{"formula": "In6WO12", "sg": "R-3", "case": "+1.6% biaxial strain in the (10-10) plane", "xc": "DD-RSH-CAM", "calculated electronic band gap [eV]": 4.2}
{"formula": "Ir3 Ni1 Si2", "sg": "#115", "xc": "vdW-DF-cx", "calculated electronic band gap [eV]": 0.0}
{"formula": "Ag2 C2 Ca1 O6", "sg": "#147", "xc": "SCAN", "calculated electronic band gap [eV]": 2.5}
{"formula": "K2Ge2Se5", "sg": "P21/c", "xc": "HISS", "calculated electronic band gap [eV]": 3.4}
{"formula": "Al4 Cu1 Mn3", "sg": "#47", "xc": "LDA", "calculated electronic band gap [eV]": 0.0}
{"formula": "Hg2 Pb1 S4 Zn1", "sg": "#160", "xc": "PBEsol0", "calculated electronic band gap [eV]": 1.9}
{"formula": "elpasolite Cs2NaYBr6", "sg": "Fm-3m", "case": "+1.6% biaxial strain in the (001) plane, other dimensions held", "xc": "PBE0@PBE", "calculated electronic band gap [eV]": 6.4}
{"formula": "stannite Cu2ZnGeSe4", "sg": "I-42m", "case": "-1% biaxial strain in the (100) plane", "xc": "CAM-B3LYP", "calculated electronic band gap [eV]": 3.4, "measured": "unstrained Cu2ZnGeSe4 (phase not stated): band gap 1.57 eV (300 K, direct, average or recommended value)"}
{"formula": "Co1 Ir1 Si2 Ta2", "sg": "#115", "xc": "PBE0", "calculated electronic band gap [eV]": 2.3}
{"formula": "MoS2", "sg": "P-6m2", "case": "at 2 GPa", "xc": "GW (G0W0@PBEsol)", "calculated electronic band gap [eV]": 1.2}
{"formula": "Cu2 Ge1 O4 Sr1", "sg": "#154", "xc": "HSE06", "calculated electronic band gap [eV]": 1.9}
{"formula": "Ag1 Ga1 Te2", "sg": "#115", "xc": "r²SCAN0", "calculated electronic band gap [eV]": 1.4, "measured": "Ag1 Ga1 Te2 (I-42d): band gap 1.32 eV"}